AgCd in Fd-3m by LDA -> volume 17.4 Å³ per atom [observed: AgCd (Pm-3m): volume 18.46 Å³/atom (diffraction)]
Cd2HgZnTe4 in P3m1, P3m1 order with 10% unlike pairs by PBEsol (remark: doubtful: the gap is so narrow that the bands may be crossed or inverted) -> calculated band gap 0.09 eV
BaLaBiI<sub>8</sub> in C2 by MACE-MPA-0 (machine-learned potential) (remark: without LO-TO splitting) -> top optical phonon 115 cm⁻¹
Mg<sub>2</sub>GeSiO<sub>6</sub> in R3 by r2SCAN (remark: without LO-TO splitting) -> top optical phonon 755 cm⁻¹
ZrSnS4 in P2/m by rVV10 -> bulk modulus 37 GPa
Cs2SnPbI6 in P4/m by PBE+D3 -> mean electron mass 0.16 electron masses
ordered AlAs<sub>0.5</sub>P<sub>0.5</sub> in R3m by PBE+D3 -> calculated band gap 1.41 eV
Pb<sub>2</sub>TiSnO<sub>6</sub> in Fm-3m, ε = +2% along [110], all other strain components zero by PBE -> energy relative to the unstrained cell 2.556 meV/atom, uniaxial stress, positive in tension 3.500 GPa